Calculated properties

formula; space group; functional; atomic volume [A^3/atom]; lab value
Zn2Ag5Cu; Amm2; r2SCAN; 15.7; -
BaNaAsO4; P3m1; r2SCAN; 15.2; -
GaIF; P-1; r²SCAN+rVV10; 27.7; -
PdK3H5; P4/mbm; r2SCAN; 17.4; volume = 17.83 Å³/atom (diffraction)
Al4BaAs2O12; I4/m; r2SCAN; 10.4; -
KTlPb2Cl6; R3; r²SCAN+rVV10; 32.1; -
ZrNbB3; Cmcm; r2SCAN; 10.7; -
CoMn4V5; P4/mmm; r2SCAN; 12.9; -
CuMg14Y; Amm2; r2SCAN; 22.5; -
CsAcC2O6; C2/c; r2SCAN; 16.7; -
Ga4Y2Sr6O15; C2; r2SCAN; 14.9; -
CoBiAgF6; P-31c; r²SCAN+U; 15.3; -
RhNa2O2F; P-3m1; r2SCAN; 11.1; -
SnMo3Nb3Si; R3; r2SCAN; 16.5; -
Sr6I7Br5; Amm2; r²SCAN+rVV10; 43.7; -
CrSiO3; C2/c; r²SCAN+U; 11.5; -
UGaTlBr6; P-31c; r²SCAN+U; 38.9; -
LiCsSiAs2; Cmme; r²SCAN+rVV10; 28.3; -
BiSe2Br4; P-1; r²SCAN+rVV10; 33.5; -
TcKF8; P4/nmm; r2SCAN; 13.2; -
Li4AgCu3F12; Im-3; r²SCAN+U; 9.9; -
PtIrCaSi2; P4/nmm; r2SCAN; 17.0; -
AlBiSr3O6; P21/c; r2SCAN; 14.8; -
Zn2Co3Fe; Cmmm; r2SCAN; 11.6; -